Calculated properties

crystal  symmetry  method  result  expt.
CsTl2U3S8  Cm  r2SCAN+rVV10  number of 5f electrons per uranium atom in filled states 2.8; mean energy of the filled uranium 5f states measured from the valence band edge -1.05 eV; number of 3p electrons per sulfur atom in filled states 4.5; mean energy of the filled sulfur 3p states measured from the valence band edge -2.66 eV  -
TiNi  Pnma  r2SCAN meta-GGA  mean atomic volume 13.4 Å^3/atom  TiNi (P21/m): volume = 13.73 Å³/atom (diffraction)